At the DFT-PBE level, triclinic Ag1 F6 Mn1 (P1̄) shows a largest atomic moment of 2.20 μB, a magnetisation of 0.21 T and a lead of parallel spins over the best other order of 90 meV per magnetic atom.

At the r2SCAN+U+rVV10 level, monoclinic CoCl₂·2H₂O (C2/m) shows a largest atomic moment of 2.58 μB, a magnetisation of 0.00 T and a lead of parallel spins over the best other order of -2 meV per magnetic atom. In the lab, CoCl2·2H2O (C2/m) shows an ordered moment of 3.3 μB (for Co) and a saturation moment per atom of 0.3333 μB (in a saturating field, 4 K, magnetization).

At the DFT-PBE level, La2CeNiO6 (P4/mmm) shows a largest atomic moment of 0.72 μB, a magnetisation of 0.07 T, a size of the spin polarisation at Fermi level of 69 % and a lead of parallel spins over the best other order of 0.0 meV per magnetic atom.

At the DFT-r2SCAN level, monoclinic Ca1 O5 Si1 V1 (P2₁/c) shows a largest atomic moment of 0.73 μB, a magnetisation of 0.00 T and a lead of parallel spins over the best other order of -1 meV per magnetic atom.

At the r2SCAN+U level, CsVF3 (P63/mmc) shows a largest atomic moment of 2.26 μB, a magnetisation of 0.00 T and a lead of parallel spins over the best other order of -53.5 meV per magnetic atom.

At the DFT-HSE06 level, tetragonal Cr1 F6 K2 Li1 (P4/mmm) shows a largest atomic moment of 2.39 μB, a magnetisation of 0.00 T and a lead of parallel spins over the best other order of -11 meV per magnetic atom.

At the DFT-r2SCAN level, hexagonal Co3 Np2 Si1 (P6₃/mmc) shows a largest atomic moment of 2.63 μB, a magnetisation of 0.00 T, a size of the spin polarisation at Fermi level of 0.0 % and a lead of parallel spins over the best other order of -39 meV per magnetic atom.

According to r2SCAN+U, triclinic Cu1 F12 Rb2 Ti2 (P1̄) has a largest atomic moment of 0.72 μB, a magnetisation of 0.00 T and a lead of parallel spins over the best other order of -110 meV per magnetic atom.